According to DFT-HSE06, tetragonal InB2AlN4 (I-4, No. 82) (remark: without LO-TO splitting) has a highest phonon wavenumber at q = 0 (without LO–TO splitting) of 875 cm^-1. At the DFT-PBEsol level, tetragonal LaLuCu2O2Se2 (P4mm, No. 99) (remark: without LO-TO splitting) shows a highest phonon wavenumber at q = 0 (without LO–TO splitting) of 489 cm^-1. At the DFT-PBEsol level, orthorhombic La2Y2O4TeSe (Amm2, No. 38) ((001) biaxial strain, ε∥ = +2%, ε⊥ = 0) (remark: without LO-TO splitting) shows a highest phonon wavenumber at q = 0 (without LO–TO splitting) of 549 cm^-1. Measurements on AlN (F-43m) find a highest zone-centre phonon of 646 cm⁻¹ (film, infrared spectroscopic ellipsometry). According to PET-OMAD-S (machine-learned potential), tetragonal AlN (P4_2/mnm, No. 136) (remark: without LO-TO splitting) has a highest phonon wavenumber at q = 0 (without LO–TO splitting) of 794 cm^-1. According to DFT-PBEsol, CdZnSi2SbP3 (P1) (at 4 GPa) (remark: without LO-TO splitting) has a highest phonon wavenumber at q = 0 (without LO–TO splitting) of 500 cm^-1. At the DFT-r2SCAN level, BeCd2Zn2Se5 (Imm2) (remark: without LO-TO splitting) shows a highest phonon wavenumber at q = 0 (without LO–TO splitting) of 483 cm^-1. When unstrained Si (4-layer polytype, P63/mmc) is measured, the highest zone-centre phonon is 516 cm⁻¹ (powder, Raman at room temperature). According to HSE12, hexagonal diamond Si (P63/mmc) (+0.5% uniaxial strain along [0001]) (remark: without LO-TO splitting) has a highest phonon wavenumber at q = 0 (without LO–TO splitting) of 530 cm^-1. According to DFT-PBEsol, MgMo2O4 (Fd-3m) (remark: without LO-TO splitting) has a highest phonon wavenumber at q = 0 (without LO–TO splitting) of 749 cm^-1. According to PET-MAD-S 1.6 (machine-learned potential), triclinic In2AlGaTe6 (P1, No. 1) (remark: without LO-TO splitting) has a highest phonon wavenumber at q = 0 (without LO–TO splitting) of 330 cm^-1. According to DFT-PBEsol, tetragonal MnAgZnIn (P4mm, No. 99) (ε = -2.25% along [110], all other strain components zero) (remark: doubtful: it relaxed to a cell whose proportions differ from the given one's by over 8%; without LO-TO splitting) has a highest phonon wavenumber at q = 0 (without LO–TO splitting) of 229 cm^-1. According to DFT-PBEsol, rhombohedral Cd2InAl3O8 (R-3m, No. 166) (remark: without LO-TO splitting) has a highest phonon wavenumber at q = 0 (without LO–TO splitting) of 697 cm^-1. At the PET-MAD-S 1.6 (machine-learned potential) level, tetragonal Hg4S3Se (I4/mmm, No. 139) (in the Cd4S3Se lattice) (remark: without LO-TO splitting) shows a highest phonon wavenumber at q = 0 (without LO–TO splitting) of 264 cm^-1. At the DFT-r2SCAN level, In2NP (P3m1) (+1.5% biaxial strain in the (0001) plane, other dimensions held) (remark: without LO-TO splitting) shows a highest phonon wavenumber at q = 0 (without LO–TO splitting) of 530 cm^-1. According to PET-OMat-S (machine-learned potential), monoclinic Mg4Zn2S4TeSe (Cm, No. 8) (shear strain of +1.5% between the [001] and [010] directions) (remark: without LO-TO splitting) has a highest phonon wavenumber at q = 0 (without LO–TO splitting) of 339 cm^-1. According to DFT-HSE06, tetragonal LaRuNiP2 (I-4m2, No. 119) (remark: without LO-TO splitting) has a highest phonon wavenumber at q = 0 (without LO–TO splitting) of 391 cm^-1. According to DFT-PBEsol, tetragonal PoGa2Te4 (I4/m, No. 87) (remark: without LO-TO splitting) has a highest phonon wavenumber at q = 0 (without LO–TO splitting) of 227 cm^-1.